DFT results

Calculations on Ba2PmUO6 (space group Fm-3m) with hybrid DFT (HSE06) (remark: 4f moments left out) yield a max abs(m) in U atomic spheres of 0.87 μ_B.
With hybrid DFT (HSE06), we obtain for TiAl2Cl8 (space group No. 15) a max abs(m) in Ti atomic spheres of 1.57 μ_B.
Calculations on CuCd2Cl6 (space group C2/m) with hybrid DFT (HSE06) yield a max abs(m) in Cu atomic spheres of 0.70 μ_B.
With hybrid DFT (HSE06), we obtain for VCaRb2Cl6 (space group No. 225) a max abs(m) in V atomic spheres of 2.49 μ_B.
Calculations on K3VCl6 (space group P21/c) with hybrid DFT (HSE06) yield a max abs(m) in V atomic spheres of 1.76 μ_B.
Calculations on CoCs2Br4 (space group No. 11) with hybrid DFT (HSE06) yield a max abs(m) in Co atomic spheres of 2.60 μ_B.
Calculations on ZnMn3Fe8O16 (space group R3m) with hybrid DFT (HSE06) yield a max abs(m) in Fe atomic spheres of 4.04 μ_B, a max abs(m) in Mn atomic spheres of 3.96 μ_B and a max abs(m) in O atomic spheres of 0.29 μ_B.
With hybrid DFT (HSE06), we obtain for RuLaF6 (space group No. 225) a max abs(m) in Ru atomic spheres of 0.65 μ_B.
Calculations on V2TaO6 (space group No. 38) with hybrid DFT (HSE06) yield a max abs(m) in V atomic spheres of 1.47 μ_B.
With hybrid DFT (HSE06), we obtain for AgFrF3 (space group No. 140) a max abs(m) in Ag atomic spheres of 0.57 μ_B and a max abs(m) in F atomic spheres of 0.10 μ_B.
Calculations on MnCuAg2F8 (space group No. 119) with hybrid DFT (HSE06) yield a max abs(m) in Mn atomic spheres of 3.25 μ_B.
Calculations on FeCsCl4 (space group No. 62) with hybrid DFT (HSE06) yield a max abs(m) in Fe atomic spheres of 3.93 μ_B and a max abs(m) in Cl atomic spheres of 0.14 μ_B.
Experimentally, Fe2Sr3O4Cl2 (I4/mmm) has an ordered moment of 2.82 μB (for Fe). Calculations on Fe2Sr3O4Cl2 (space group No. 139) with hybrid DFT (HSE06) yield a max abs(m) in Fe atomic spheres of 3.43 μ_B.
Calculations on thortveitite-type Mn2P2O7 (space group No. 12) with hybrid DFT (HSE06) yield a max abs(m) in Mn atomic spheres of 4.27 μ_B.
With hybrid DFT (HSE06), we obtain for C14H8CuN6O2 (space group No. 2) a max abs(m) in Cu atomic spheres of 0.65 μ_B.
With hybrid DFT (HSE06), we obtain for WPrBa2O6 (space group No. 12) (remark: 4f moments left out) a max abs(m) in W atomic spheres of 0.40 μ_B.